DFT results

Formula  Symmetry  System  Method  Remark  Result  experiment
Zr₂CO  P4/mmm  -  rev-vdW-DF2  -  cell volume per atom 12.4 Å³/atom  -
TaGaAl₂  I4/mmm  -  HSE06 hybrid DFT  -  computed band-gap energy 0.00 eV  -
YSc₂InN₄  Pmmm  -  DFT (PBEsol)  doubtful  Tr(κL)/3 at 300 K 6.019 W/m·K; average κL at 300 K (isotopically pure) 6.021 W/m·K  -
SeO₂  C2/c  -  optPBE-vdW  -  lowest optical-branch frequency at the BZ center (negative for an imaginary mode) 100.1 cm⁻¹  -
BaAg₂S₂  I4/mmm  -  r2SCAN meta-GGA  -  cell volume per atom 22.7 Å³/atom  BaAg2S2 (P-3m1): volume 23.97 Å³/atom (diffraction)
Hf₂TaCN₂  I4mm  constrained to the Hf₂ZrCN₂ lattice  vdW-DF-cx  -  computed band-gap energy 0.00 eV  -
SrGeF6  Fm-3m  +2.4% biaxial strain in the (111) plane  TM  -  cell volume per atom 18.8 Å³/atom  -
B8 MgTe  -  (11-20) biaxial strain, ε = +1.5%  r2SCAN meta-GGA  -  lowest optical-branch frequency at the BZ center (negative for an imaginary mode) 87.76 cm⁻¹; orientationally averaged electronic relative permittivity εr,∞ 7.581; long-wavelength index of refraction (isotropic average) 2.753  -
Hf₃ZrC₂N₂  Pmm2  -  r2SCAN meta-GGA  -  N(E) within ~0.2 eV of EF 0.177 states/eV per atom  -
NbF₄  I4/mmm  +2% [100] uniaxial strain  r2SCAN+rVV10  -  lowest optical-branch frequency at the BZ center (negative for an imaginary mode) 50.78 cm⁻¹  -
LiO₈  C2  -2.4% (001) biaxial strain, out-of-plane dimension fixed  HSEsol  doubtful: the k-mesh, or the interpolation on it, may be too coarse  N(E) within ~0.2 eV of EF 0.179 states/eV per atom  -
ZnHgO₂  C2/c  (001) biaxial strain, ε = -1.5%  CHGNet 0.3.0 (machine-learned potential)  -  cell volume per atom 13.9 Å³/atom  -
ScAl3N4  P3m1  -  DFT-LDA  -  cell volume per atom 11.1 Å³/atom  -
BNbO₄  F-43m  -  RPA@r2SCAN  -  formation energy per atom -2.53 eV/atom  -
Cu₂ZnSiS₂Te₂  C2  +1.5% (001) biaxial strain, out-of-plane dimension fixed  HSE06 hybrid DFT  -  average distance from each atom to its closest neighbor 2.345 Å; minimum first-shell distance around Si 2.181 Å; longest center-to-vertex distance in the Si coordination polyhedron 2.181 Å  -
Sr3Lu2Ag2O5Se2  I4/mmm  -  SevenNet-l3i5 (machine-learned potential)  -  incompressibility 77 GPa  -